Calculated properties

With DFT-PBE, we obtain for monoclinic CoRuSi2 (P21) a net magnetization of 0.24 μ_B/atom. With DFT-PBEsol, we obtain for L10 FeNi (P4/mmm) a net magnetization of 1.57 μ_B/atom. Experiment gives Fe0.5Ni0.5 (alloy, Fm-3m) a saturation moment per atom of 1.65 μB (magnetisation). With DFT-PBE, we obtain for the (001) cubic MnSe surface (Fm-3m) (13.1 Å thick film) (remark: not the ground state) a net magnetization of 2.29 μ_B/atom. With DFT (r2SCAN), we obtain for cubic CrKRbCsF6 (F-43m) a net magnetization of 0.30 μ_B/atom. Calculations on a (001)-oriented film of WTa2Si6 (film thickness ca. 13 Å, {0001} surface in the underlying hexagonal setting, V substitution at the outermost Ta positions) with revPBE yield a net magnetization of 0.12 μ_B/atom. Calculations on the (110) tetragonal Pt2FeMo surface (P4/mmm) (5.7 Å thick film) with DFT-PBEsol yield a net magnetization of 0.75 μ_B/atom. With DFT (r2SCAN), we obtain for orthorhombic CoMnF4 (Cmmm) (remark: not the ground state) a net magnetization of 1.33 μ_B/atom. Calculations on orthorhombic NiCo2Fe (Pmm2) with DFT-PBEsol yield a net magnetization of 1.55 μ_B/atom.